Simulation summary

Task: estimate the r2SCAN meta-GGA result for ordered GaAs0.2Sb0.8 [I-4] (ε_biax = +1.5% in the (110) plane).
Answer: energy relative to the unstrained cell 4.038 meV/atom and mean in-plane stress, positive in tension 1.616 GPa

Task: estimate the r2SCAN meta-GGA result for Zr3SiP [Cmcm].
Answer: calculated band gap 0.00 eV

Task: estimate the r2SCAN meta-GGA result for Ni2PdTiGe2 [P4mm].
Answer: volume 13.9 Å³ per atom

Task: estimate the HSE06 hybrid DFT result for Co2MnCrZr2 [Cmcm] (ε_biax = -3% in the (100) plane) (remark: doubtful: it relaxed to a cell whose proportions differ from the given one's by over 8%).
Answer: net magnetic moment 1.39 μB per atom

Q: What does HSE06 hybrid DFT give for WP2 [Cmc21] (+6.75% shear strain between [001] and [100])?
A: The density of states within about 0.2 eV of the Fermi level is 0.119 states/eV per atom.

Task: estimate the DFT (PBEsol) result for Y9ZnGa2 [Cmmm].
Answer: formation energy -0.26 eV per atom

Task: estimate the HSE06+BSE result for C4H8N10O8 [P-1] (6 GPa).
Answer: binding energy of the lowest direct exciton 1.689 eV and energy of the lowest bright exciton 2.437 eV

Q: What does r2SCAN meta-GGA give for FeCu5 [Cmmm]?
A: The density of states within about 0.2 eV of the Fermi level is 0.471 states/eV per atom, the spin polarisation near the Fermi level is -42.15 % and the largest spin moment on one atom is 3.117 μB.

Q: What does mBEEF give for Ga3AuZr2 [R-3m]?
A: The density of states within about 0.2 eV of the Fermi level is 0.508 states/eV per atom.

Q: What does PET-OMat-S (machine-learned potential) give for Cr2La2C3 [C2/m]?
A: The bulk modulus is 103 GPa.

Task: estimate the WC result for Ru2MoB4 [Immm].
Answer: calculated band gap 0.00 eV

Task: estimate the MN15 result for C14H16Cu2N8S4 [P-1] (2 GPa).
Answer: calculated band gap 3.39 eV

Q: What does rVV10 give for C10H4F2O2Te [Pnma]?
A: The volume is 12.0 Å³ per atom.

Task: estimate the GW (G0W0@HSE06) result for a sheet of Ga2TeSe.
Answer: calculated band gap 2.99 eV

Q: What does DFT (PBEsol) give for V2NbTaPbO11 [R3m] (ε_biax = +1% in the (0001) plane)?
A: The hole mass (harmonic mean over directions) is 1.879 m_e, the energy relative to the unstrained cell is 1.599 meV/atom and the mean in-plane stress, positive in tension is 1.912 GPa.

Task: estimate the GAM result for Cs2SiH6 [Fm-3m].
Answer: static dielectric constant 6.5

Q: What does TPSS give for Al2Ga3N3Sb2 [Cm] (remark: doubtful: it includes the strain energy of another functional's geometry)?
A: The formation energy is -0.29 eV per atom.

Task: estimate the EAM (force field) result for AlCoTi2 [I4/mmm] (remark: doubtful: it relaxed to a cell whose proportions differ from the given one's by over 8%).
Answer: bulk modulus 113 GPa

Task: estimate the HSE06+D3 result for carbon disulphide (CS2) [P4_2/mnm] (remark: without LO-TO splitting).
Answer: highest zone-center phonon frequency 1552 cm⁻¹
As measured, CS2 (Cmce) has a highest zone-centre phonon of 1530 cm⁻¹ (ATR infrared).

Task: estimate the DFT (PBEsol) result for BiCu2Sr2Sb [P-4m2] (remark: without LO-TO splitting).
Answer: highest zone-center phonon frequency 160 cm⁻¹

Task: estimate the MS-PBEl result for Ga2F3 [C2/m] (4 GPa).
Answer: mean electron effective mass 0.61 electron masses

Q: What does DFT (PBEsol) give for Sn2Cu3Pd3 [Pmmm] (in the Ni3Cu3Sn2 lattice)?
A: The elastic Debye temperature is 350.7 K.

Task: estimate the PET-MAD-S 1.6 (machine-learned potential) result for Bi4Sc5Se [Immm].
Answer: volume 25.9 Å³ per atom

Task: estimate the r2SCAN meta-GGA result for RhFeTi4 [P4/mmm] (-0.5% [110] uniaxial strain).
Answer: mean transverse strain 0.162 %